Simulation summary

W3MoS8 (space group Imm2), +2% biaxial strain in the (010) plane, other dimensions held | PBE+D3(BJ) | computed smallest valence-to-conduction band gap at the same k-point 1.454 eV; vs lab value: Mo0.25W0.75S2 (alloy, P63/mmc): band gap = 2.27 eV (1 layer, 300 K, scanning tunnelling spectroscopy)
Mn1 Ni6 S8 (space group Fm-3m) | r2SCAN (remark: doubtful) | volume per atom 14 Å³ per atom
fcc cobalt | PBE | volume per atom 11 Å³ per atom; vs lab value: volume = 11.17 Å³/atom (diffraction)
mercuric sulfate (space group F-43m) | PBEsol+U (remark: doubtful) | hole effective mass (harmonic mean over directions) 5.958 mₑ
C5 Ta3 Ti2 (space group I4/mmm) | PET-MAD-S 1.6 (machine-learned potential) | lowest optical-branch frequency at the BZ center (negative for an imaginary mode) 79.41 cm-1
Nb1 O5 Ta1 (space group Pmn21), uniaxially strained by +1% along [001] | HSE06@PBE | computed band gap 4.1 eV
Cd1 S3 Zn2 (space group P3m1), (0001) biaxial strain, ε = -2.4% | PBE0 | computed band gap 3.1 eV
BiTe (space group P-3m1) | rVV10 | density ρ 7.695 g cm⁻³ | mean nearest-neighbor separation 3.156 Å | length of lattice vector a 4.524 Å | c lattice constant 24.58 Å | first-shell ⟨d⟩ at the Bi site 3.201 Å; vs lab value: density = 8.23 g/cm³ (tsumoite), a = 6.47 Å (298 K)